Calculated properties

When V3Pb in Pm-3n (on the lattice of V3Pt) is calculated with r2SCAN, the D(E) averaged from about 0.2 eV below to about 0.2 eV above E_F is 1.151 states/eV per atom.

Experiment gives unstrained ZnMoO4 (P-1) a volume of 14.27 Å³/atom (diffraction). When beta-zinc molybdate (uniaxial strain ∥ [001]: -1.5%) is calculated with MACE-MPA-0 (machine-learned potential), the V/N is 11.5 A^3/atom.

We ran PBEsol on tetragonal ZnZrSc2N in P4/mmm (remark: without LO-TO splitting) and found that its highest phonon wavenumber at q = 0 (without LO–TO splitting) is 569 cm-1.

As measured, TaB2 (P6/mmm) has a resistivity of 14 μΩ cm (295 K, handbook value) and a resistivity of 33 μΩ cm (298 K). We ran r2SCAN on AlB2-type tantalum diboride (remark: doubtful: two programs disagree under PBEsol) and found that its ab-plane electron-phonon resistivity at 300 K is 11.97 μΩ cm, its e-ph resistivity at 300 K (I ∥ c) is 11.72 μΩ cm and its total EPC strength λ is 1.118.

When tetragonal Al2ZnZr in P4/mmm is calculated with optB88-vdW, the E_form is -0.48 eV atom⁻¹.

We ran PET-OMat-S (machine-learned potential) on rhombohedral MnTlF6 in R-3 and found that its lowest q = 0 optical phonon frequency ν_opt (minus sign if imaginary) is -631.4 cm-1.

When In2Ga3P3Te3 in Pmm2 is calculated with PBEsol (remark: without LO-TO splitting), the highest phonon wavenumber at q = 0 (without LO–TO splitting) is 360 cm-1.

When NbRuCu4 in F-43m is calculated with LDA, the E_form is -0.02 eV atom⁻¹.

We ran r2SCAN+rVV10 on tetragonal AlIr2HfY in I-4m2 and found that its D(E) averaged from about 0.2 eV below to about 0.2 eV above E_F is 0.644 states/eV per atom.

When half-Heusler IrNbGe (uniaxial strain ∥ [111]: -1.5%) is calculated with r2SCAN50, the computed E_gap is 3.61 eV.

We ran HISS on rhombohedral Al5Ga2P4Sb3 in R3m and found that its computed minimum vertical band gap is 0.805 eV.

We ran PBEsol on tetragonal SnPdPt2 in P4/mmm and found that its V/N is 15.9 A^3/atom.

When triclinic Ga3AlCaO7 in P1 (uniaxial strain ∥ [010]: +1%) is calculated with PBEsol, the V/N is 13.3 A^3/atom.

We ran LDA on tetragonal Ga2PdIrSr in I-4m2 and found that its D(E) averaged from about 0.2 eV below to about 0.2 eV above E_F is 0.446 states/eV per atom.

We ran LDA on tetragonal CuCeOSe in P4/nmm and found that its D(E) averaged from about 0.2 eV below to about 0.2 eV above E_F is 1.716 states/eV per atom, its spin polarization near the Fermi level is 93.46 % and its highest spin magnetic moment among all atomic sites is 0.879 Bohr magnetons.

When monoclinic ScB3N4 in Pm is calculated with SCAN+rVV10, the V/N is 8.1 A^3/atom.